Calculated properties

Calculations on trigonal ReRu [P3m1] (+1.5% isotropic strain within the (0001) plane) with DFT-PBEsol yield a strain perpendicular to the (0001) plane of -0.950 %.
With PET-OMat-S (machine-learned potential), we obtain for orthorhombic Ta₂NbN₃ [Imm2] (+3.6% [001] uniaxial strain, lateral dimensions fixed) a strain energy E_s of 26.48 meV atom⁻¹ and a uniaxial normal stress (compression negative) of 20.31 GPa.
With DFT-PBEsol, we obtain for rhombohedral In₂ScAlN₄ [R3m] (-0.5% isotropic strain within the (0001) plane) a calculated bandgap of 1.49 eV.
With r2SCAN+D3(BJ), we obtain for trigonal HfSnS₂Se₂ [P3m1] (-2.25% [112̄0] uniaxial strain) a softest optical mode frequency at q = 0 (negative if unstable) of 18.64 cm^-1.
Calculations on InGaO3 [R-3] (at 16 GPa) with DFT-PBEsol yield a ΔV/V_0 of -7.053 %.
With PBE+D3(BJ), we obtain for NaBiS2 [R-3m] an energy per atom referenced to the P4/mmm structure of -94.95 meV atom⁻¹.
Calculations on monoclinic Li₂GaAlO₄ [C2/m] (+2% isotropic strain within the (001) plane) with DFT-PBE yield a strain energy E_s of 4.767 meV atom⁻¹ and a half-trace of the in-plane stress tensor (compression negative) of 4.387 GPa.
Calculations on orthorhombic AuAgHg₂ [Pmm2] with MACE-MPA-0 (machine-learned potential) yield a G_Hill of 9.69 GPa, a polycrystalline Young's modulus (Hill) of 27.80 GPa, a ν_VRH of 0.435, a polycrystalline longitudinal sound velocity of 2.412 km s⁻¹, a transverse elastic wave velocity in the polycrystal of 0.818 km s⁻¹ and a Debye temperature from elastic constants of 101.6 K.
With DFT-PBEsol, we obtain for RhCo3 [Cmmm] (+0.8% biaxial strain in the (010) plane) a net magnetic moment μ of 1.44 μ_B/atom.
With DFT-PBE, we obtain for trigonal SrAl₂TiO₆ [P3̄m1] a heat of formation of -2.76 eV/atom.
With DFT-r2SCAN, we obtain for hexagonal LiGaO₂ [P6₃/mmc] a volume per atom of 10.7 Å³/atom. As measured, LiGaO2 (Pna21) has a volume of 10.75 Å³/atom (diffraction).
Calculations on monoclinic Ca₅ZnO₆ [P2/m] with DFT-r2SCAN yield a ρ_calc of 3.800 g/cc, an average distance from each atom to its closest neighbor of 2.331 Å, an a of 5.801 Å, a lattice parameter b of 3.341 Å, a cell parameter along the c axis of 8.157 Å and a cell angle beta (conventional cell) of 90.44 degrees.